Q: What does r2SCAN give for sinoite (disilicon dinitride oxide) (-3% biaxial strain in the (010) plane)?
A: The V/N is 11.3 A^3/atom.
Experiment gives unstrained Si2N2O (Cmc21) a volume of 11.82 Å³/atom (diffraction).

Task: estimate the r2SCAN result for CuMnCo₂Sc₂Ge₄ in No. 21.
Answer: V/N 15.5 A^3/atom

Q: What does HSE06 give for gallium orthophosphate in No. 82?
A: The V/N is 15.4 A^3/atom.
Experiment gives GaPO4 (P3121) a volume of 12.60 Å³/atom (173 K, diffraction).

Task: estimate the PBEsol result for BaPbCl4 in P4/mmm.
Answer: V/N 29.5 A^3/atom

Task: estimate the HSE06 result for Ti2SiGe in Pm.
Answer: V/N 15.1 A^3/atom

Q: What does EAM (force field) give for Al₇Pt in No. 12?
A: The V/N is 15.7 A^3/atom.

Q: What does PBEsol give for B1 indium(III) nitride (-2.4% biaxial strain in the (110) plane)?
A: The V/N is 12.2 A^3/atom.
When unstrained InN (P63mc) is measured, the volume is 15.39 Å³/atom (diffraction).

Q: What does HISS give for La2InFeO6 in R-3 (remark: not the ground state)?
A: The V/N is 12.9 A^3/atom.

Task: estimate the PET-OMAD-S (machine-learned potential) result for manganese monosilicide in No. 221.
Answer: V/N 10.6 A^3/atom
Measurements on MnSi (P213) find a volume of 11.84 Å³/atom (diffraction).

Q: What does r2SCAN give for AlPtTiLi in No. 216?
A: The V/N is 14.3 A^3/atom.

Task: estimate the r2SCAN+SOC result for YHfTiIr2 in F222.
Answer: V/N 20.4 A^3/atom

Q: What does PBEsol give for wurtzite zinc telluride (-1.5% uniaxial strain along [11-20])?
A: The V/N is 27.8 A^3/atom.
In experiments on unstrained ZnTe (P63mc), the volume is 27.59 Å³/atom (diffraction).

Task: estimate the rVV10 result for MoSSe in No. 11.
Answer: V/N 20.2 A^3/atom

Task: estimate the HSE06 result for GaNb₁₀Ge in No. 12.
Answer: V/N 17.3 A^3/atom

Q: What does PET-OMAD-S (machine-learned potential) give for SnCdPAs in No. 24?
A: The V/N is 26.5 A^3/atom.

Task: estimate the PBEsol result for Ga₄MgP₄S in No. 160.
Answer: V/N 20.6 A^3/atom